DFT results

formula; space group; system; method; remark; result; experimental value
ilmenite-type ZnSiO3; -; pressure: 4.5 GPa; GGA-PBEsol; -; atomic volume 9 Å³/atom; ZnSiO3 (C2/c) at ambient pressure: volume = 11.05 Å³/atom (diffraction)
CoIr2NiSi4; Pm; -1% biaxial strain in the (001) plane; GGA-PBEsol; -; calculated electronic band gap 0.0 eV; -
GeBiSb3Te7; P3m1, #156; -; rev-vdW-DF2; -; "cell parameter a 4.325 Å; c 23.74 Å; theoretical density 6.650 g/cm^3; mean nearest-neighbour (NN) spacing 3.044 Å; smallest first-neighbour distance of tellurium 3.004 Å; longest Te–X distance (X = first-shell neighbor) 3.266 Å"; -
In3GaAs4; P3m1, #156; -; GGA-PBEsol; -; atomic volume 27 Å³/atom; -
HfPt6Si6; P6/mmm; at 10 GPa; TPSS; doubtful; average DOS within approximately ±0.4 eV of the Fermi level 0.429 states/eV per atom; -
wurtzite LiBr; -; -; PBE+D3(BJ); -; formation energy from the elements -1.8 eV per atom; LiBr (Fm-3m): formation enthalpy = -350.2 kJ/mol (298 K, thermochemical tables)
Sn3Ge3N8; P-6, #174; -; DFT-LDA; doubtful; directional harmonic mean hole mass ⟨1/m_h*⟩⁻¹ 2.248 m_0; -
NbBi2O6; Pbca, #61; -; GGA-PBEsol; -; atomic volume 13 Å³/atom; volume = 13.63 Å³/atom (295 K, diffraction)
NbC; F-43m, #216; -; SCAN; doubtful: it includes the strain energy of another functional's geometry; total energy with respect to the NaCl-type structure 525.9 meV/atom; -
K2SeOF4; Cmcm; -; SCAN; -; average electron effective mass 2.51 m_0; -
HfTiNb2N4; P2/m; +1% uniaxial strain along [001], other dimensions held; PET-OMat-S (machine-learned potential); -; "ΔE vs. the undeformed cell 1.440 meV/atom; uniaxial stress σ (positive in tension) 4.171 GPa"; -
InGa3TeSe3; P3m1, #156; pressure: 1.5 GPa; PBE+D3(BJ); -; lowest Γ-point phonon frequency excluding acoustic modes (imaginary reported as negative) 22.97 cm-1; -
Ga4Se3Te3; C2, #5; -; GGA-PBE; doubtful: it includes the strain energy of another functional's geometry; formation energy from the elements -0.4 eV per atom; -
AgSbCl4; C2/m, #12; +1% (100) biaxial strain; vdW-DF-cx; -; "ΔE vs. the undeformed cell 0.588 meV/atom; mean in-plane stress σ_∥ (positive = tensile) 0.340 GPa"; -
BaGaBO3H2; P63/m; -; GGA-PBEsol; -; average electron effective mass 0.64 m_0; -
InGaSeTe; Fmmm, #69; +2.4% [100] uniaxial strain; GGA-PBE; -; ΔE vs. the undeformed cell 2.917 meV/atom; -